DFT results

Formula, Space group, Case, Theory, Remark, Result, lab value
Sb2S3, P21/m, -, r²SCAN+rVV10, -, atomic volume 25.2 Å³ per atom, Sb2S3 (Pnma): volume = 24.16 Å³/atom (diffraction)
In2TeO6, P321, "interstitial Te (Te_i), in the growth that favours it most", r²SCAN with HSE06 band edges, further charges may be stable, defect formation energy of the +4 charge state for E_F at the valence band edge -4.77 eV, -
DyOs2Si2, I4/mmm, "(001) surface, ending in half a plane of Dy over Si", DFT (r2SCAN), -, γ_surf 1.71 J m-2, -
Nb2P4O15, P21, interstitial Li, r²SCAN with HSE06 band edges, -, number of unpaired electrons per defect of charge +1 0.00; number of unpaired electrons per defect of charge 0 1, -